We ran LDA on YHfIr2 intermetallic (space group P4/mmm, No. 123) and found that its E_f is -0.85 eV atom⁻¹. We ran HSE06 on Nb5Sn (space group Cmmm) and found that its E_f is -0.17 eV atom⁻¹. We ran r2SCAN on CsMg2Hg2As3 (space group Pmmm) and found that its E_f is -0.47 eV atom⁻¹. We ran TM on hR24-tungsten triboride and found that its electronic density of states near the Fermi level (within about 0.2 eV) is 0.099 states/eV per atom. We ran LDA on 3R-niobium(IV) sulfide and found that its electronic density of states near the Fermi level (within about 0.4 eV) is 0.723 states/eV per atom. We ran LDA on magnesium strontium sulfide (Mg2SrS3) (space group P-3m1, No. 164) and found that its average electron effective mass is 0.44 m0. We ran r2SCAN on InAlPAs (space group Pmm2, No. 25) (biaxially strained by -3.6% in the (010) plane) and found that its atomic volume is 23.0 Å³/atom. When CaNi2LiZn2 intermetallic (space group P-3m1, No. 164) is calculated with MACE-MPA-0 (machine-learned potential), the polycrystalline shear modulus in the Voigt-Reuss-Hill approximation is 22.11 GPa, the E_Hill is 58.11 GPa, the elastic modulus C11 is 102.8 GPa, the elastic modulus C12 is 55.23 GPa, the elastic modulus C13 is 31.84 GPa and the elastic modulus C33 is 57.94 GPa. When Sn2AsTe (space group R-3m, No. 166) is calculated with HSE06, the computed E_gap is 0.00 eV. We ran PBEsol on Y2Sb (space group P4/nmm) and found that its electronic density of states near the Fermi level (within about 0.2 eV) is 0.787 states/eV per atom, its polycrystalline shear modulus in the Voigt-Reuss-Hill approximation is 39.12 GPa, its E_Hill is 98.29 GPa, its elastic modulus C11 is 105.1 GPa, its elastic modulus C12 is 47.91 GPa and its elastic modulus C13 is 36.96 GPa. When indium orthotantalate (space group C2/m, No. 12) (at the lattice parameters of InVO4) is calculated with r2SCAN, the mean NN distance is 1.862 angstrom and the mean bond length between the Ta site and its 4 nearest neighbours is 1.833 angstrom. When TiPt2Se4Te2 (space group P-3m1, No. 164) is calculated with r2SCAN+rVV10, the electronic density of states near the Fermi level (within about 0.2 eV) is 0.294 states/eV per atom, the near-E_F spin polarization is 65.12 % and the largest on-site spin moment is 0.301 Bohr magnetons. When La7In intermetallic (space group Fm-3m, No. 225) (+4.5% axial strain along [110] at fixed cross-section) is calculated with PBEsol, the electronic density of states near the Fermi level (within about 0.2 eV) is 1.358 states/eV per atom and the uniaxial stress σ (positive in tension) is 2.580 GPa. When Mo5Pt3 intermetallic (space group Cmmm, No. 65) is calculated with r2SCAN+SOC, the E_f is -0.20 eV atom⁻¹. We ran r2SCAN on WGe2 (space group I4/mmm) (+1% uniaxial strain along [110]) and found that its electronic density of states near the Fermi level (within about 0.2 eV) is 0.203 states/eV per atom, its ⟨v_F⟩ is 4.566 10⁵ m/s, its strain energy is 1.775 meV per atom and its uniaxial stress σ (positive in tension) is 3.814 GPa. We ran HISS on Nb3Fe intermetallic (space group Fm-3m, No. 225) (at the lattice parameters of Nb3Ru) and found that its electronic density of states near the Fermi level (within about 0.2 eV) is 0.589 states/eV per atom, its near-E_F spin polarization is -38.40 % and its largest on-site spin moment is 3.116 Bohr magnetons. When ScHfZr3 intermetallic (space group Cm, No. 8) (biaxially strained by +0.8% in the (001) plane) is calculated with PET-OMat-S (machine-learned potential), the minimum optical phonon frequency ω_min at the Γ point (imaginary modes negative) is 86.07 cm^-1. We ran HSE06 on hafnium titanium nitride (Hf2TiN2) (space group R-3m, No. 166) (applied [0001]–[1-100] shear of +2.25%) (remark: doubtful: the average over energy may be far from the value at the Fermi level itself, and can even change the other way) and found that its electronic density of states near the Fermi level (within about 0.2 eV) is 0.272 states/eV per atom. When Hf2Ta2CN3 (space group P3m1, No. 156) is calculated with SevenNet-l3i5 (machine-learned potential), the bulk modulus B_0 is 315 GPa. When Cs2SrMg2S4 (space group C2/m) is calculated with MACE-MPA-0+D3(BJ) (machine-learned potential) (remark: without LO-TO splitting), the highest Γ-point phonon frequency is 357 cm^-1. We ran PET-MAD-S 1.6 (machine-learned potential) on potassium hexafluorophosphate (space group Fm-3m, No. 225) and found that its atomic volume is 19.0 Å³/atom. Measurements on KPF6 (Pa-3) find a volume of 14.32 Å³/atom (diffraction). We ran r2SCAN on Zr3MoCu2 intermetallic (space group P4/mmm, No. 123) and found that its out-of-plane (c-axis) ρλ product is 14.17 10⁻¹⁶ Ω m². When SrAg2GeS3Se (space group P1) is calculated with r2SCAN, the average electron effective mass is 0.25 m0. When InBr (space group Cmcm) is calculated with HSE06, the computed E_gap is 1.77 eV. Experimentally, it has a band gap of 2.13 eV (an indirect exciton gap, at 2 K, by wavelength-modulated absorption, on a single crystal).